NiCo2CuSn4 [C2/m] was studied in HSE06, where its V/N equals 17.1 A^3/atom. Within PBEsol, tetragonal magnesium acetylide (MgC2) [P42/mnm, no. 136] (biaxial ε_∥ = -0.8%, (001) plane) is found to have a V/N of 12.4 A^3/atom. Within PBEsol, rock-salt aluminium phosphide is found to have a V/N of 16.0 A^3/atom. Within mBEEF, tetragonal Hf1 O4 Ta1 [P-421m, no. 113] is found to have a V/N of 12.0 A^3/atom. Within r²SCAN, trigonal Cd3 Se1 Te2 [P-3m1, no. 164] is found to have a V/N of 26.5 A^3/atom. monoclinic Fe1 Mn5 [Cm, no. 8] (biaxial ε_∥ = +1.6%, (100) plane) was studied in PET-OMat-S (machine-learned potential), where its V/N equals 10.8 A^3/atom. Within r²SCAN, orthorhombic Fe3 Ir3 Pt1 [Cmcm, no. 63] is found to have a V/N of 13.6 A^3/atom. Within PBEsol, HfPd6Al [Cmmm] (Cmmm order) is found to have a V/N of 14.9 A^3/atom. Within PBEsol, tetragonal Cu2 F1 N1 [I41/amd, no. 141] is found to have a V/N of 10.2 A^3/atom. tetragonal Fe4 Mn5 Rh1 [P4/mmm, no. 123] was studied in PET-OMat-S (machine-learned potential), where its V/N equals 11.6 A^3/atom. Within r²SCAN, Ti4SiC3 [P63/mmc] is found to have a V/N of 11.6 A^3/atom. Within r²SCAN+D3(BJ), orthorhombic Cl2 O2 Se1 [Fdd2, no. 43] is found to have a V/N of 22.4 A^3/atom. cubic Fe15 Pt1 [Pm-3m, no. 221] (uniaxial strain ∥ [001]: -0.5%) was studied in MEAM (force field), where its V/N equals 11.9 A^3/atom. Within rVV10, monoclinic C14H24Pb2 [C2/m, no. 12] is found to have a V/N of 10.9 A^3/atom. monoclinic Ba1 La1 Nb1 O6 Sr1 [Cm, no. 8] was studied in HSE06, where its V/N equals 15.5 A^3/atom. Within r²SCAN, Mn7Pd9 [I4/mmm] (remark: not the ground state) is found to have a V/N of 15.0 A^3/atom. Within PBEsol, galena (PbS) [Fm-3m] is found to have a V/N of 25.6 A^3/atom. In experiments on it, the volume is 26.06 Å³/atom (250 K, diffraction). trigonal C1 N1 Si2 Ti4 [P-3m1, no. 164] was studied in r²SCAN+D3(BJ)-ATM, where its V/N equals 12.4 A^3/atom. Within rVV10, SnPbCd2Br4I4 [P-1] (+0.75% biaxial strain in the (100) plane) is found to have a V/N of 36.2 A^3/atom. orthorhombic ordered CuGeS0.5Se1.5 [Cmmm, no. 65] was studied in PBEsol, where its V/N equals 17.8 A^3/atom. In4Ga2Te3Se3 [P3m1] (at 2 GPa) was studied in MACE-MPA-0+D3(BJ) (machine-learned potential), where its V/N equals 28.7 A^3/atom. Within r²SCAN+D3(BJ), monoclinic C3H9ClGe [P21/m, no. 11] (at 4 GPa) is found to have a V/N of 8.7 A^3/atom. trigonal Co1 Cu1 Ni1 [P3m1, no. 156] was studied in EAM (force field), where its V/N equals 11.3 A^3/atom. Within r²SCAN+SOC, Ru3Ga2B2 [Cmmm] is found to have a V/N of 11.3 A^3/atom. Within PBEsol, D022 Pd3In (uniaxial strain ∥ [100]: -1.5%) is found to have a V/N of 15.6 A^3/atom. Within bond-order (force field), SC16 gallium(III) arsenide (biaxial ε_∥ = +2.4%, (001) plane) is found to have a V/N of 21.5 A^3/atom. When unstrained GaAs (F-43m) is measured, the volume is 22.59 Å³/atom (diffraction). Within HSE06+D3, trigonal Pt2 S3 Se3 Sn1 [P3m1, no. 156] (biaxial ε_∥ = -2.4%, (0001) plane) is found to have a V/N of 21.1 A^3/atom. orthorhombic Mo7 Ti1 [Cmmm, no. 65] (biaxial ε_∥ = -3%, (100) plane) was studied in EAM (force field), where its V/N equals 15.3 A^3/atom. orthorhombic Mg1 Pb1 Se2 [Pmc21, no. 26] was studied in PBEsol, where its V/N equals 30.2 A^3/atom. Within EAM (force field), tetragonal Co3 Fe1 Ti4 [P4/mmm, no. 123] is found to have a V/N of 14.1 A^3/atom. tetragonal Cd1 Pb3 S2 Se1 Te1 [I4mm, no. 107] was studied in PBEsol, where its V/N equals 27.5 A^3/atom. SrRu2O6 [P-31m] (-0.75% biaxial strain in the (11-20) plane) was studied in PET-OMAD-S+D3(BJ) (machine-learned potential), where its V/N equals 13.0 A^3/atom.